Rh2CoSn (I4/mmm): calculated and measured properties

### Lattice constant a
| source | value | notes |
|---|---|---|
| expt. | 4.14 Å | - |
| expt. | 4.114 Å | tetragonal, 293 K |
| DFT-PBEsol | 3.995 Å | calculated |

### Lattice constant c
| source | value | notes |
|---|---|---|
| expt. | 6.9 Å | - |
| expt. | 6.906 Å | tetragonal, 293 K |
| DFT-PBEsol | 7.137 Å | calculated |

### Net moment
| source | value | notes |
|---|---|---|
| expt. | 0.61 μB | saturation moment per atom |
| DFT-HSE06 | 0.6 μB/atom | calculated |
| PBEsol+SOC | 0.549 μB/atom | calculated |
| DFT-r2SCAN | 0.69 μB/atom | calculated |
| MVS | 0.663 μB/atom | calculated |
| DFT-PBE | 0.573 μB/atom | calculated |
| DFT (LDA) | 0.52 μB/atom | calculated |
| MS1 | 0.537 μB/atom | calculated |
| N12 | 0.49 μB/atom | calculated |
| DFT-PBEsol | 0.551 μB/atom | calculated |
| WC | 0.546 μB/atom | calculated |